Simulation summary

| Compound | Symmetry | System | Functional | Remark | Result | experimental value |
|---|---|---|---|---|---|---|
| HfNb$_2$Cu | C2/m | spin-orbit: if heavy | derived from Eliashberg theory (on r²SCAN's linear response, with PBEsol's spin-orbit correction) | - | thermodynamic critical field H$_c$ at 0 K 229 mT | - |
| Mn$_5$Ti$_3$Ge$_2$O$_{20}$ | P2/m | gap: HSE06, wavelength: 248, period: 100, width: 30, height: 150 | r²SCAN+U with the gap of HSE06, with independent particles | - | thin-film refractive index (n) at λ = 248 nm 2.84; k$_{film}$(248 nm) 1.66 | - |
| KCaWReO$_8$ | P2/c | temperature: 300 | HSE06 hybrid DFT | - | κ$_L$ along the highest-κ$_L$ direction (BTE, HSE06, 300 K) 1.19 W m⁻¹ K⁻¹; average isotopically pure lattice thermal conductivity at 300 K (BTE, HSE06) 0.91 W m⁻¹ K⁻¹; four-phonon scattering fraction for heat-carrying phonons at 300 K (BTE, HSE06) 23.9 %; HSE06 BTE mean free path Λ$_{50}$ at 50% thermal conductivity accumulation at 300 K 3.8 nm; a-axis lattice thermal conductivity at 300 K (BTE, HSE06) 1.11 W m⁻¹ K⁻¹; κ$_{lat}$ along the b axis at 300 K from the phonon Boltzmann equation in HSE06 0.54 W m⁻¹ K⁻¹ | - |
| CsKIn2Sb8 | C2 | - | perturbation theory (r²SCAN) | - | electronic relative permittivity ε$_{el}$ provided to AMSET 10.8 | - |
| TiVTc$_4$ | P4/mmm | - | DFT (PBEsol) | - | bulk modulus B 273 GPa | - |
| Cu$_2$BeSiSe$_4$ | I$\bar{4}$2m | - | DD-RSH-CAM with spin-orbit coupling | - | theoretical DD-RSH-CAM minimum direct gap minus fundamental gap 0.07 eV | - |
| Au$_4$Al$_3$ | Im$\bar{3}$m | - | r2SCAN meta-GGA | - | ρ 11.97 g/cm3; formation energy with respect to competing phases 55 meV atom⁻¹; cohesive energy E$_c$ 3.82 eV/atom; total density of states (TDOS) at E$_F$ 0.24 per eV per atom | - |
| SrLu$_2$H$_4$O$_2$ | I4/mmm | - | HSE06 hybrid DFT | - | theoretical direct band gap 2.81 eV | - |
| ZrAg$_2$ (10$\bar{1}$1) | P6/mmm | - | r2SCAN meta-GGA | - | work function φ 4.05 eV | - |
| V2Mo | P-3m1 | (12-31) surface | r2SCAN meta-GGA | - | surface energy 3.10 J m-2 | - |
| NaAg$_3$Bi$_2$Ni$_4$V$_6$O$_{24}$ | I2$_1$2$_1$2$_1$ | - | r²SCAN+U | without scattering by spins | κ$_{ph}$,a (300 K, r2SCAN+U BTE) 1.10 W m⁻¹ K⁻¹; r2SCAN+U phonon thermal conductivity in the b direction at 300 K from the Boltzmann transport equation 1.10 W m⁻¹ K⁻¹; κ$_L$ along c at 300 K (r2SCAN+U, phonon BTE) 1.04 W m⁻¹ K⁻¹; lattice thermal conductivity along the most conductive direction at 300 K (BTE, r2SCAN+U) 1.10 W m⁻¹ K⁻¹; κ$_l$,avg (300 K, isotopically pure, BTE, r²SCAN+U) 1.08 W m⁻¹ K⁻¹ | - |
| Dy$_2$MgSi$_2$ | P4/mbm | - | r2SCAN meta-GGA | - | line resistivity at 8 nm linewidth and 300 K (square cross-section, r2SCAN) 40.8 μΩ-cm | - |
| trigonal magnesium bismuthide | - | - | r2SCAN meta-GGA | - | bulk modulus B 41 GPa | bulk modulus = 37 GPa (trigonal CaAl2Si2-type, 300 K, equation of state fit to powder XRD) |
| Na2Pt3Pb5 | Cmc21 | - | anisotropic Eliashberg theory in r²SCAN | - | superconducting transition temperature from anisotropic Eliashberg theory with the r2SCAN functional 2.0 K | - |
| CuTaO$_3$ | C2/m | - | r²SCAN+U | - | theoretical band gap E$_g$ 2.32 eV | CuTaO3 (R-3c): band gap = 2.23 eV (powder, diffuse reflectance) |
| Pb5Bi4Ge2Te13 | P1 | - | r²SCAN+rVV10 | - | average volume per atom 34.2 Å^3/atom | - |